Computed values

HSEsol predicts that lead metaniobate (PbNb2O6) (C2/m) has a volume of 14.5 Å³/atom. Experiment gives PbNb2O6 (R3m) a volume of 13.62 Å³/atom (diffraction).
hybrid DFT (HSE06) gives GeSSe (P-3m1) a calculated band gap of 0.69 eV.
DFT-PBEsol predicts that Ga6NP5 (Pmm2) has an elastic Debye temperature of 446.4 K.
r2SCAN-L predicts that Ni3Sn4 (C2/m) (P = 5 GPa) has a density of states within about 0.2 eV of the Fermi level of 0.392 states/eV per atom.
rSCAN predicts that NiRhAl2 (P3m1) has a volume of 13.5 Å³/atom.
DFT (r2SCAN) gives In3GaN2As2 (Cm) (-0.5% isotropic strain within the (010) plane) a lattice constant a of 12.32 Å, a lattice constant b of 3.863 Å, a lattice constant c of 6.709 Å, a density of 6.236 g/cm³, a mean distance to the nearest neighbour of 2.194 Å and a shortest distance from N to its first shell of neighbours of 1.981 Å.
DFT (r2SCAN) predicts that Ca4AsSbO (I4mm) has a mean electron effective mass of 0.27 m_e.
DFT-PBEsol gives Ag2ZnSiS4 (I-4) (+1.6% [110] uniaxial strain, lateral dimensions fixed) (remark: without LO-TO splitting) a highest zone-center phonon frequency of 479 cm-1.
DFT-PBEsol gives SrZn2N2 (P-3m1) a lowest optical phonon at the zone centre (negative if imaginary) of 129.2 cm⁻¹.
DFT-PBEsol gives Hf2V3Ni (R-3m) an elastic constant C33 of 287.0 GPa, an elastic constant C44 of 76.61 GPa, a Poisson's ratio (Hill average) of 0.322, a longitudinal speed of sound in a polycrystal of 5.033 km/s, a transverse speed of sound in a polycrystal of 2.577 km/s and an elastic Debye temperature of 347.3 K.
PET-OMAD-S (machine-learned potential) gives InAl3Ga2N6 (Cm) a volume of 11.5 Å³/atom.
DFT (r2SCAN) predicts that GaAlSe3 (Cc) has a hole mass (harmonic mean over directions) of 1.065 m_e and a highest zone-centre vibration of the computed cell of 411.0 cm⁻¹.
DFT (LDA) gives Sr4Bi2O (I4/mmm) a volume of 29.5 Å³/atom.
DFT (LDA) predicts that Ti3TaAl2N2 (P3m1) (remark: doubtful: it includes the strain energy of another functional's geometry) has a formation energy of -1.29 eV/atom.
DFT-PBEsol gives Ti2GeC (R-3m) a formation energy of -0.84 eV/atom.
HISS gives Sr2CuO3 (Immm) (-2% uniaxial strain along [001]) a density of states within about 0.2 eV of the Fermi level of 0.080 states/eV per atom, an energy relative to the unstrained cell of 3.473 meV/atom and a uniaxial stress, positive in tension of -3.989 GPa.
DFT (r2SCAN) gives Na2LiTaS4 (P-42m) a mean electron effective mass of 1.76 m_e.
B3PW91 gives copper thiophosphate (Cu3PS4) (Pmn2_1) ((001) plane strained biaxially by +1.6%, remaining dimensions unchanged) a calculated smallest direct gap of 2.564 eV.
hybrid DFT (HSE06) predicts that TiW2Pt2Al3 (P4mm) has a density of states within about 0.2 eV of the Fermi level of 0.329 states/eV per atom.
DFT-PBEsol predicts that Ca2C4N4Se3S (P1) (remark: doubtful: the cell and its end members may not have kept one structure) has an energy of mixing from CaC2N2S2 and CaC2N2Se2 in the C2/c structure of 1.680 meV/atom.
hybrid DFT (HSE06) gives PdZnSb2 (P-3m1) a formation energy of -0.32 eV/atom.
TPSS gives Pd3In (Pm-3m) a calculated band gap of 0.00 eV.
DFT (r2SCAN) gives NbFePt2 (P4/mmm) (lattice fixed to that of NbZnPt2) a density of states within about 0.2 eV of the Fermi level of 0.858 states/eV per atom, a mean Fermi velocity of 2.965 10⁵ m/s, a spin polarisation near the Fermi level of 3.15 % and a largest spin moment on one atom of 2.959 μB.
DFT-PBEsol predicts that LuNbSe4 (C2/c) has a formation energy of -1.04 eV/atom.
LAK gives V2ReCuAs2 (Imma) (remark: doubtful: it includes the strain energy of another functional's geometry) an energy of mixing from VCuAs and VReAs in the P4/nmm structure of -39.50 meV/atom.
SevenNet-0 (machine-learned potential) gives TiV2Cu (F-43m) (remark: without LO-TO splitting) a highest zone-center phonon frequency of 224 cm-1.
DFT (r2SCAN) gives Cs2SiS3 (C2/m) (uniaxial strain ∥ [010]: -1.5%) a static dielectric constant of 7.1.
B3LYP gives ZrSi2C3 (Imm2) ((100) plane strained biaxially by -3.6%, remaining dimensions unchanged) a calculated smallest direct gap of 1.474 eV.
hybrid DFT (HSE06) predicts that cubic potassium tantalate (uniaxial strain ∥ [111]: -2%) has a calculated band gap of 3.46 eV. Experimentally, unstrained KTaO3 (Pm-3m) has a band gap of 3.5 eV (powder, diffuse reflectance).
hybrid DFT (HSE06) gives Ag2Zn2AlGaTe6 (P1) (P = 3 GPa) (remark: without LO-TO splitting) a highest zone-center phonon frequency of 350 cm-1.
MACE-MPA-0 (machine-learned potential) predicts that AuInSb2 (P4mm) (remark: doubtful: it relaxed to a cell whose proportions differ from the given one's by over 8%; without LO-TO splitting) has a highest zone-center phonon frequency of 92 cm-1.
DFT (LDA) predicts that LuAl2Si2 (P-3m1) has a calculated band gap of 0.00 eV.